Formula & Symmetry & System & Method & Remark & Result & experimental value \\
\hline
ScCd3C & Pm-3m & on the lattice of ScAg3C & DFT (PBE) & doubtful & density of states within about 0.2 eV of the Fermi level 0.378 states/eV per atom & - \\
C1 F1 K1 O3 Sr1 & P$\bar{6}$m2 & uniaxial strain ε = +1.5% along [0001] & PBE+D3(BJ)-ATM & doubtful & hole mass (harmonic mean over directions) 1.927 m_e & - \\
TaNbO$_5$ (tantalum niobium oxide) & P1 & ordered, space group P1, 67% unlike pairs & DFT (PBE) & doubtful: the cells may differ in a second way, such as a distortion that only some of them made, so their differences needn't come from the stated change & volume 14 Å³ per atom & - \\
Ge1 O4 Zn3 & Cm & - & PBE+D3 & - & volume 13 Å³ per atom & - \\
Li4 O10 Si2 Ti1 Zr1 & P4mm & biaxially strained by +2.4% in the (001) plane & PW91+U & - & calculated smallest direct gap 3.699 eV & - \\
Al3 As2 In1 P1 Sb1 & Amm2 & - & DFT (PBE) & - & density 4.017 g/cm³; mean distance to the nearest neighbour 2.519 Å; lattice constant a 4.164 Å; lattice constant b 8.389 Å; lattice constant c 11.79 Å; mean distance from the In site to its 4 nearest neighbours 2.666 Å & - \\
Sn2SiGeO8 & Immm & - & DFT (PBEsol) & - & mean electron mass 0.20 electron masses & - \\
Na2HCl & R-3m & +0.5% biaxial strain in the (10-10) plane & DFT (PBE) & - & volume 19 Å³ per atom & - \\
intermetallic AlWRu & I4mm & under 16 GPa & DFT (r2SCAN) & - & density of states within about 0.2 eV of the Fermi level 0.406 states/eV per atom; mean Fermi velocity 5.312 10⁵ m/s & - \\
CdZnAs$_4$ (cadmium zinc arsenide) & F222 & - & DFT (r2SCAN) & without LO-TO splitting & top optical phonon 261 cm⁻¹ & - \\
TiNiCo2Si2 & P21/c & +3.6% shear strain between [100] and [010] & DFT (PBEsol) & - & density of states within about 0.4 eV of the Fermi level 0.749 states/eV per atom; energy relative to the unstrained cell 4.570 meV/atom; shear stress 3.405 GPa & - \\
Mn$_2$As (manganese arsenide) & P4/nmm & - & DFT (PBEsol) & - & volume 13 Å³ per atom & volume = 14.86 Å³/atom (diffraction) \\
VAlN (vanadium aluminum nitride) & P4/nmm & - & DFT (PBE) & - & energy of formation -0.6 eV per atom & - \\
BaSiCS & - & sheet, on the lattice of PbSiCS & DFT (PBEsol) & - & mean distance to the nearest neighbour 2.061 Å; height between the outermost atoms 4.259 Å; mean distance from the Ba site to its 3 nearest neighbours 2.469 Å & - \\
Al4 Ga4 N7 P1 & Cm & biaxially strained by -1.2% in the (010) plane & DFT (PBEsol) & - & longest distance from Ga to its first shell of neighbours 2.175 Å; strain normal to the (010) plane 0.835 % & - \\
Fe1 H2 O2 & - & two-dimensional structure, -1% in-plane biaxial strain & r2SCAN+rVV10 & - & work function 1.3 eV & - \\